First-principles data

| Compound | Symmetry | Functional | Result | experiment |
|---|---|---|---|---|
| CaLiSi₂ | Pnma | DFT-r2SCAN | average volume per atom 20.1 Å3/atom | volume = 20.26 Å³/atom (diffraction) |
| ZnHf₂N | P6₃/mmc | DFT-r2SCAN | average volume per atom 15.5 Å3/atom | - |
| (100) Zr₄ScN₄ surface | I4/m | DFT-r2SCAN | surface energy γ 1.96 J/m2 | - |
| (001) Ta₂La₃N₆ surface | I4/mmm | DFT-r2SCAN | surface energy γ 1.09 J/m2 | - |